DFT results

| Compound | Symmetry | Functional | Result | measured |
|---|---|---|---|---|
| C10H8O6Zn | C2/c | r2SCAN+rVV10 | electron effective mass me* along the a direction 2.1 m_0; electron effective mass along the b axis 8.2 m_0; out-of-plane (⊥ ab) electron effective mass m* 18 m_0 | - |
| Ni10LaCa | No. 47 | r2SCAN + SOC | magnetocrystalline anisotropy constant 0.50 MJ/m³; MAE 0.051 meV per magnetic atom; anisotropy field Ba 4.2 T; κ (magnetic hardness) 2.68; theoretical limit of the magnetic energy product (BH)_max 17 kJ/m³; spin contribution to the magnetization 0.29 T | - |
| ordered Na1.5Li0.5BiO3 | No. 12 | r2SCAN | electron density-of-states effective mass 6.5 m_0; effective density of states in the conduction band at room temperature 4.2e+20 per cm³; ΔE to next CB (same spin) 0.06 eV; effective hole mass 4.0 m_0; effective hole mass for density of states calculations 6.9 m_0; Nv at room temperature 4.6e+20 per cm³ | - |
| Sr2Sb | I4/mmm | r2SCAN+rVV10 | mean Sr Bader volume 23.8 Å^3; mean Sb Bader volume 59.3 Å^3 | - |
| Pt5CrSb | No. 123 | r2SCAN | absorptive part of the interband relative permittivity at 3 eV 15; absorptive part of the interband relative permittivity at 5 eV 7.2 | - |
| GaMg2YGe2 | No. 26 | r2SCAN | mean net atomic charge of Y from Bader analysis 1.57 e; mean net atomic charge of Mg from Bader analysis 1.51 e; mean net atomic charge of Ga from Bader analysis -0.40 e; mean net atomic charge of Ge from Bader analysis -2.09 e | - |
| Mg2Li2NaSbO6 | No. 12 | r2SCAN + SOC | valence-band spin-splitting energy 0.00 meV; k-linear spin-splitting coefficient of the valence band 0.00 eV Å; spin-splitting energy ΔE (CB) 0.00 meV; SOC-induced spin-splitting parameter α (conduction band) 0.00 eV Å | - |
| PtNb6Sb | No. 200 | r2SCAN | magnetization M 0.19 μB per atom | - |
| GeH4 | P212121 | r2SCAN+rVV10 | shortest Ge–H bond length 1.52 Å | - |
| MnW3Ta4 | No. 123 | r2SCAN | density of states at the Fermi energy 0.51 per eV per atom | - |
| BaAgAsSe3 | C2/m | r2SCAN+rVV10 | ΔE_hull 78 meV per atom; atomisation energy per atom 3.63 eV per atom; mass per unit volume 5.53 g/cm3 | - |
| ThMnCsS3 | No. 63 | r2SCAN+rVV10 | mean net atomic charge of Cs from Bader analysis 0.82 e; mean net atomic charge of Mn from Bader analysis 0.93 e; mean net atomic charge of Th from Bader analysis 2.19 e; mean net atomic charge of S from Bader analysis -1.31 e | - |
| 1:2 ordered perovskite Nb2CoBa3O9 | - | HSE06 | largest sphere-integrated Co moment magnitude 2.66 μB | ordered moment = 1.02 μB (for Co, 0.244 K, neutron powder diffraction) |
| AcPd2F8 | Immm | r2SCAN | calculated electronic band gap 0.00 eV | - |
| InSnBr2Cl | Imm2 | r2SCAN+rVV10 | CBM effective mass 0.26 m_0 | - |
| NaAm3TaO6 | R-3c | r2SCAN | abs(m_spin) on Am (SOC) 5.82 μB | - |
| Y3AgAu2Zn2In | Amm2 | r2SCAN | shortest Ag–Zn bond length 2.72 Å; shortest Ag–In bond length 2.80 Å; shortest Au–Zn bond length 2.81 Å; shortest Y–Ag bond length 2.95 Å; shortest Y–Au bond length 2.95 Å | - |
| Ga2PtY5 | No. 140 | r2SCAN | nearest-neighbour Ga–Ga distance 2.52 Å; shortest Y–Ga bond length 2.95 Å; shortest Y–Pt bond length 3.12 Å | - |
| GaRh2BaP | No. 107 | r2SCAN | mean Ba Bader volume 26.3 Å^3; mean Rh Bader volume 19.0 Å^3; mean Ga Bader volume 19.9 Å^3; mean P Bader volume 19.3 Å^3 | - |
| MgInRhO4 | P4122 | r2SCAN + SOC | valence-band spin-splitting energy 10 meV; k-linear spin-splitting coefficient of the valence band 0.09 eV Å; spin-splitting energy ΔE (CB) 0.00 meV | - |
| Sc5Ni4Cu | P4/mmm | r2SCAN | absorptive part of the interband relative permittivity at 0.5 eV 24; absorptive part of the interband relative permittivity at 0.75 eV 18; absorptive part of the interband relative permittivity at 1 eV 16; absorptive part of the interband relative permittivity at 1.25 eV 8.3; absorptive part of the interband relative permittivity at 1.5 eV 6.0; absorptive part of the interband relative permittivity at 2 eV 5.7 | - |
| Au2BaSi | No. 122 | r2SCAN | Ba-5d N(EF) per eV per Ba atom 0.093; Au-5d N(EF) per eV per Au atom 0.016; Si-3p N(EF) per eV per Si atom 0.11 | - |
| Mg2NiIrGe2 | Ibam | r2SCAN | mean net atomic charge of Mg from Bader analysis 1.60 e; mean net atomic charge of Ni from Bader analysis -0.35 e; mean net atomic charge of Ir from Bader analysis -1.32 e; mean net atomic charge of Ge from Bader analysis -0.76 e | - |
| IrNb2Ta3 | No. 65 | r2SCAN | Ta-5d N(EF) per eV per Ta atom 0.38; Nb-4d N(EF) per eV per Nb atom 0.46; Ir-5d N(EF) per eV per Ir atom 0.24 | - |